Computed values

Formula & Symmetry & Case & Method & Remark & Result & experiment \\
\hline
kyanite (Al$_{2}$SiO$_{5}$) & - & Al-site Ag (Ag$_\text{Al}$) (site 4 of 4), site fraction 1/8 & r2SCAN & - & net spin moment of the cell 2 μB; largest spin moment on one atom 0.853 μB & - \\
Fe5Co3 & I4/mmm & (100) surface, 5.9 Å film & r2SCAN & - & density of states within about 0.2 eV of the Fermi level 0.527 states/eV per atom; spin polarisation near the Fermi level -62.27 %; largest spin moment on one atom 3.106 μB & - \\
ZrRh$_{2}$Cu & #225 & neutral Cu-site vacancy (V$_\text{Cu}$), calculated in a cell of 32 atoms & r2SCAN & - & mean outward shift of the defect site's first shell of neighbours 0.007 Å; largest shift of a host atom 0.013 Å & - \\
V$_{3}$Al & #123 & (110) slab, 6.5 Å slab & SOGGA & - & work function 4.70 eV & - \\
LaRuGe3 & I4mm & (100) surface, 6.6 Å film & SG4 & doubtful: it includes the strain energy of another functional's geometry & surface energy 1.34 J/m² & - \\
Pb6SeS5 & P-62m & - & HSE06 & - & mean electron mass 0.08 electron masses & - \\
YScO$_{2}$ & #166 & neutral Y-on-Sc antisite (Y$_\text{Sc}$), pure-element reservoirs, 28-atom supercell & r2SCAN & - & defect formation energy 0.15 eV & - \\
Zr4CN3 & P4/mmm & Ge substituting for C, 1 in 4 & LDA & - & density of states within about 0.4 eV of the Fermi level 0.317 states/eV per atom & - \\
MnAlGe & Pnma & (100) surface, 9.3 Å film & r2SCAN & - & surface energy 1.40 J/m² & - \\
K$_{2}$PdF$_{4}$ & #12 & (110) slab, 5.0 Å slab & MS1 & - & electron affinity 1.76 eV & - \\
V$_{3}$Ag$_{2}$ & #139 & vanadium-site Ti (Ti$_\text{V}$) (8-fold site), site fraction 1/15 & PBEsol & - & substitution energy 0.31 eV & - \\
ordered ZrSb$_{0.5}$P$_{0.5}$ & #194 & (11$\bar{2}$0) slab, 9.5 Å slab & r2SCAN & - & surface energy 1.60 J/m² & - \\
β-MgMoO4 & C2/m & Ni substituting for Mo (site 2 of 2), 1 in 4 & BLYP & doubtful & theoretical widest gap near the Fermi level 1.273 eV & MgMoO4 (C2/m): optical gap = 4.97 eV (the energy at which the edge's Urbach tails converge, from 100 to 500 K, by optical absorption, on a single crystal) \\
BiInO$_{3}$ & #161 & (11$\bar{2}$0) slab, 11.7 Å slab & HSE06 & - & ionization potential 6.80 eV & - \\
RbK3Cu2As2 & Pm & Zn substituting for Cu, 1 in 8 & PBEsol & doubtful & substitution energy 0.35 eV & - \\
RhNi$_{3}$ & #221 & (111) slab, 6.2 Å slab & PBEsol+DMFT & - & largest lasting moment of a d shell in the paramagnet 0.436 μB; largest instantaneous moment of a d shell 1.236 μB; mass enhancement of the quasiparticles 2.144 & - \\
GdNiAl & #189 & - & r2SCAN & - & density of states within about 0.2 eV of the Fermi level 0.719 states/eV per atom; spin polarisation near the Fermi level 2.99 %; shear modulus (Hill average) 37.00 GPa; Young's modulus (Hill average) 98.15 GPa; elastic constant C11 133.1 GPa; elastic constant C12 58.59 GPa & - \\
Ti8C3N2 & C2/m & neutral C vacancy (site 1 of 2), 26-atom cell, from the pure elements & LDA & doubtful: it includes the strain energy of another functional's geometry & defect formation energy 2.58 eV & - \\
AuBi & #194 & - & PBEsol & - & volume 25.0 Å³ per atom & - \\
CaIr$_{2}$SiGe & #107 & (100) slab, 4.1 Å slab & r2SCAN & - & mean distance to the nearest neighbour 2.474 Å; distance between the film's outermost nuclei 2.687 Å; shortest distance between two atoms 2.306 Å & - \\
ordered Mg$_{0.5}$Zn$_{0.5}$Rh & #123 & neutral Mg-on-Zn antisite (Mg$_\text{Zn}$), pure-element reservoirs, 32-atom supercell & HSE06 & doubtful: it includes the strain energy of another functional's geometry & defect formation energy -0.11 eV & - \\
Sr$_{2}$PdNi$_{3}$Sn$_{4}$ & #115 & neutral Ni-on-Sn antisite (Ni$_\text{Sn}$) (site 3 of 3), pure-element reservoirs, 30-atom supercell & PET-OMat-S (machine-learned potential) & - & defect formation energy 1.66 eV & - \\
ordered PtS$_{0.75}$Te$_{1.25}$ & #156 & - & HSE06+D3(BJ) & - & density of states within about 0.4 eV of the Fermi level 0.243 states/eV per atom & - \\
L12 UAl$_{3}$ & - & Al-site Sn (Sn$_\text{Al}$), site fraction 1/24 & mBEEF & not the ground state; doubtful: it includes the strain energy of another functional's geometry & substitution energy -0.11 eV & - \\